Ni2Sn3, (0001)-oriented film, about 12 Å thick, with In for the outermost Sn by MGGAC (remark: doubtful) → density of states within about 0.2 eV of the Fermi energy 0.416 states/eV per atom
YBiV2O8 (space group I-4m2) by PET-OMat-S (machine-learned potential) → cell volume per atom 14.3 Å³ per atom
Ni4Al (space group Imma, #74), (001) facet, 11.9 Å film by PBEsol+DMFT → calculated E_g 0.00 eV
TaNbSi2P2 (space group P4mm, #99), neutral tantalum monovacancy, 24-atom cell by HSE06 → density of states within about 0.4 eV of the Fermi energy 0.195 states/eV per atom
SnGe3Se3Te (space group R3m, #160), (11-20) facet, 4.0 Å film by LDA → ionization energy 5.04 eV
Cu3Au-type MnPt3, titanium substituting for manganese, 1 in 8 by HSE12s (remark: doubtful) → density of states within about 0.4 eV of the Fermi energy 0.420 states/eV per atom
In2Sn (space group C2/m, #12) by PBEsol → density of states within about 0.2 eV of the Fermi energy 0.445 states/eV per atom
NbWS4 (space group P1, #1), neutral hydrogen at an interstitial site, 36-atom cell by r2SCAN+D3(BJ) → displacement d_max of the most displaced host atom 0.055 Å
Ti2Rh (space group I4/mmm), Cu substituting for Ti, 1 in 18 by MACE-MPA-0 (machine-learned potential) → substitution energy 1.04 eV
AlAsSe3 (space group C2/m, #12), neutral argon at an interstitial site, 30-atom cell by DD-RSH-CAM → calculated widest band gap in the vicinity of the Fermi level 1.804 eV, calculated highest occupied to lowest unoccupied eigenvalue gap 1.804 eV
YZnGeN3 (space group Cc, #9), neutral zinc monovacancy, 36-atom cell by DD-r2SCANH (remark: doubtful) → calculated widest band gap in the vicinity of the Fermi level 2.017 eV
HfCo6Si6 (space group P6/mmm, #191), (10-11) facet, 7.3 Å film by HSE06 → calculated E_g 0.00 eV
In3Se4 (space group P-43m) by LDA → density of states within about 0.4 eV of the Fermi energy 0.363 states/eV per atom, Hill shear modulus 5.98 GPa, VRH-averaged elastic modulus E 16.72 GPa, C11 32.70 GPa, C12 25.18 GPa, C44 8.15 GPa
wurtzite LiBr, (10-10) facet, 10.7 Å film by PET-OMAD-S (machine-learned potential) → surface formation energy 0.18 J m⁻²
Sc2MnTeO8 (space group Cmmm, #65), neutral antisite manganese on the scandium sublattice, 24-atom cell by mBJ → net spin magnetic moment per cell 10 Bohr magnetons, largest local spin magnetic moment μ_spin 3.496 Bohr magnetons
Y2Ni2Cu3 (space group C2/m), (100) surface, 13.2 Å film by rev-vdW-DF2 (remark: doubtful: it includes the strain energy of another functional's geometry) → surface formation energy 1.27 J m⁻²
BeCN2 (space group I-4m2), (100) surface, 14.8 Å film by HISS → ionization energy 7.33 eV
V6AlSn (space group Pm-3) by rMS-RPBEl → density of states within about 0.4 eV of the Fermi energy 1.381 states/eV per atom
LaPt4CuAlGa (space group P2/m) by OFR2 (remark: doubtful: it includes the strain energy of another functional's geometry) → mixing energy relative to LaPt4CuAl2 and LaPt4CuGa2 in the R-3m structure -0.894 meV/atom
Ag2CdGeSeTe3 (space group Ama2, #40) by PET-OMat-S (machine-learned potential) → cell volume per atom 31.7 Å³ per atom
ZrPtPd4 (space group F-43m, #216) by EAM (force field) → Hill shear modulus 46.65 GPa, VRH-averaged elastic modulus E 129.9 GPa, C11 250.3 GPa, C12 176.0 GPa, C44 54.30 GPa, highest zone-center phonon frequency of the computed cell 312.6 1/cm
ScPbIO6 (space group P312, #149), neutral native iodine interstitial, 27-atom cell, from the pure elements by WC (remark: doubtful: it includes the strain energy of another functional's geometry) → E_f 2.11 eV
RuPdGa2 (space group Fm-3m) by r2SCAN → cell volume per atom 13.9 Å³ per atom
CV2 (space group P-3m1, #164) by PBEsol → cell volume per atom 10.6 Å³ per atom [experiment: CV2 (Pbcn): volume 10.99 Å³/atom (diffraction)]